Computed values

DFT-PBEsol predicts that orthorhombic HfSn2Ge3Si2O16 [Pmm2] has a hole eff. mass (directional harmonic avg.) of 1.458 m₀ and a formation energy referenced to the Imm2 phases of SnGe2SiO8 and SnHf2SiO8 of 19.16 meV per atom.

DFT-r2SCAN predicts that orthorhombic Cu2LiF5 (001) [Cmcm] (4.9 Å thin film) has a magnetic moment of 0.25 Bohr magnetons per atom.

DFT (LDA) gives orthorhombic AlGaN2 (100) [Pmn2_1] (6.3 Å thin film) (remark: doubtful: it includes the strain energy of another functional's geometry) a surface energy of 2.19 J m-2.

SevenNet-l3i5+D3(BJ) (machine-learned potential) predicts that neutral F at an interstitial site in monoclinic GaAlB4N6 [Pm] (24-atom supercell, elemental reference states) has an E_f of 1.10 eV.

DFT-HSE06 gives orthorhombic AuAgCs2I3Cl3 [Fmm2] a theoretical electronic band gap of 1.58 eV.

SCAN predicts that TiO2-II (010) [Pbcn] (11.2 Å thin film) has a theoretical electronic band gap of 2.94 eV. When TiO2 (Pbcn) is measured, the band gap is 3.18 eV (powder, nanostructure, valence-loss EELS and UV-VIS diffuse reflectance).

DFT-PBE gives monoclinic SiO2 (010) [Cc] (8.8 Å thin film) an ionization potential of 6.60 eV. Experiment gives SiO2 (amorphous) an ionisation energy of 9.4 eV.

DFT-HSE06 predicts that the (010) surface of Pb6SeS5 [C2/m] (19.2 Å film) has a theoretical electronic band gap of 0.78 eV.

DFT-PBEsol gives a neutral Al-on-Ga antisite (site 1 of 3) in AlGa3N2P2 [P3m1] (under +2.4% of biaxial strain in the (0001) plane, 32-atom cell, from the pure elements) an E_f of -1.14 eV.

MEAM (force field) predicts that TiN (110) (13.5 Å thin film) has a surface energy of 2.62 J m-2.

DFT-PBE gives D022 Al3Zr (100) [I4/mmm] (7.9 Å thin film) a surface energy of 1.77 J m-2.

DFT-PBEsol predicts that rhombohedral SrHfSbBi (11-20) [R3m] (4.3 Å thin film) has a conduction band minimum below the vacuum level of 3.47 eV.

DFT-PBEsol predicts that orthorhombic SnCu2Ag (001) [Cmcm] (11.0 Å thin film) has a mean nearest-neighbour (NN) spacing of 2.675 Å, a distance between the top and bottom atomic planes of the slab of 9.184 Å and a minimum nearest-neighbour distance of 2.635 Å.

SevenNet-l3i5 (machine-learned potential) gives monoclinic GaIn2YN4 (010) [Cm] (8.9 Å thin film) a surface energy of 0.99 J m-2.

HSE06@PBE predicts that the (11-20) surface of MgBe2As2 [P-3m1] (11.3 Å film) has a theoretical lowest direct bandgap of 1.460 eV.

DFT-r2SCAN predicts that L10 FeNi (110) (8.7 Å thin film) has a magnetic moment of 1.83 Bohr magnetons per atom.

optB86b-vdW predicts that monoclinic Zn8Se2Te3S3 [Pm] has a hole eff. mass (directional harmonic avg.) of 0.225 m₀.

RPBE gives cubic Al4ZnMgO8 [F-43m] a conduction-band effective mass of 0.36 m₀.

BLYP gives monoclinic Cu2AgNi [P2_1/m] (remark: doubtful: it includes the strain energy of another functional's geometry) a formation energy of 0.21 eV/atom.

DFT-PBE predicts that the (001) surface of Ge2Si [Cmcm] (9.9 Å film, hydrogen-capped) has a theoretical lowest direct bandgap of 0.505 eV.

DFT-PBEsol predicts that trigonal Zn3SeTe2 (11-20) [P3m1] (4.2 Å thin film) has a mean nearest-neighbour (NN) spacing of 2.468 Å, a distance between the top and bottom atomic planes of the slab of 2.735 Å and a minimum nearest-neighbour distance of 2.371 Å.

DFT (LDA) predicts that the (100) surface of TiSi [Cmmm] (5.5 Å film) has a DOS within ~0.2 eV of EF of 0.973 states/eV per atom.

DFT (LDA) predicts that neutral H at an interstitial site in hexagonal Ni2SbTe2 [P6_3/mmc] (30-atom simulation cell) has a DOS within ~0.4 eV of EF of 0.537 states/eV per atom.

DFT-PBE gives tetragonal TiZrO4 [I4_1/amd] a lattice parameter a of 6.848 Å, a unit-cell parameter c of 6.428 Å, a crystal density of 4.474 g/cc, a mean nearest-neighbour (NN) spacing of 1.864 Å and an average distance between Zr and its 8 nearest neighbours of 2.259 Å. Experimentally, TiZrO4 (orthorhombic, Pbcn) has a density of 5.15 g/cm³ (theoretical density from unit cell).